Computed values

tetragonal K₂Sr₂Ta₃O₁₀ in I4/mmm, #139, (0 0 1) facet | r²SCAN | specific surface energy 0.80 J/m^2
hieratite (K₂SiF₆) | HSE06 | theoretical minimum direct band gap 9.93 eV; vs measured: optical gap 9.6 eV (powder, 7.3 K, exciton peak in synchrotron VUV luminescence excitation spectrum)
trigonal Pb₂TeI₂ in P3̄m1, #164 | r2SCAN+rVV10 | mass per unit volume 6.74 g cm⁻³ | decomposition energy ΔE_d (compound minus competing phases) 8 meV/atom | cohesive energy 2.95 eV/atom
tetragonal Cs₂YbI₂F₂ in I4/mmm, #139 | r2SCAN+rVV10 | average volume per atom 31.1 Å3/atom